Computed values

Calculations on W3V2Ta [Cmmm] (+1.5% strain along the [100] axis, no transverse cell relaxation) with DFT-LDA (remark: doubtful) yield an energy relative to the unstrained structure of 3.977 meV atom⁻¹.
With PET-OMAD-S+D3(BJ) (machine-learned potential), we obtain for Sb4STe5 [Pm] a bulk modulus B of 44 GPa.
Calculations on cubic SrTiO3 [Pm-3m] (+2% uniaxial strain along [001]) with DFT (PBE) (remark: without LO-TO splitting) yield a highest optical phonon frequency at Γ of 510 cm⁻¹. As measured, unstrained SrTiO3 (cubic perovskite, Pm-3m) has a highest zone-centre phonon of 546.1 cm⁻¹ (single crystal, 300 K, FTIR reflectivity).
With DFT (PBEsol), we obtain for Mg4SSe2Te [P3m1] an electron effective mass of 0.22 m₀.
With DFT (PBE), we obtain for GaInTl2Se4 [I-42m] (uniaxial [001] strain of +1.5%) a calculated energy band gap of 0.7 eV.
Calculations on Zn2GeSiN4 [Pc] (uniaxial [001] strain of -1%) with DFT (PBEsol) yield a hole eff. mass (directional harmonic avg.) of 0.699 m₀, an energy relative to the unstrained structure of 1.025 meV atom⁻¹ and a longitudinal stress in uniaxial tension (+) or compression (−) of -2.883 GPa.
Calculations on Ti2ZrPb3O9 [Pm] (uniaxial [001] strain of -1.6%) with DFT (PBEsol) yield a mean atomic volume of 13 Å³ per atom.
With DFT-LDA, we obtain for perovskite MnTlF3 (uniaxial [001] strain of +2.25%) an electron effective mass of 0.47 m₀.
With CHGNet 0.3.0 (machine-learned potential), we obtain for SnPbSe2 [R-3m] a softest optical mode frequency at q = 0 (negative if unstable) of 36.94 cm⁻¹.
With r2SCAN meta-GGA, we obtain for Ni3PtTi4Si4 [Pm] a shortest Si–neighbor distance in the first coordination shell of 2.263 Å and a largest Si–ligand distance in the first coordination shell of 2.687 Å.
Calculations on TaSi2C3 [P3m1] with vdW-DF2 (remark: doubtful: it includes the strain energy of another functional's geometry) yield an E_form of 0.5 eV/atom.
With DFT (PBEsol), we obtain for Ag3CsO2 [P-3m1] (biaxial ε_∥ = -1.6%, (0001) plane) a mean atomic volume of 24 Å³ per atom.
Calculations on LaAl3C3 [P63/mmc] with DFT (PBEsol) yield a bulk modulus B of 149 GPa.
With PBE+U, we obtain for MnCa2Si2O7 [P-421m] a largest single-site spin moment (m_max) of 4.590 μB.
With PET-OMAD-S (machine-learned potential), we obtain for TiZrGe2 [P4/mmm] a mean atomic volume of 18 Å³ per atom.
With AM05, we obtain for SnGe2O6 [C222] an E_form of -1.3 eV/atom.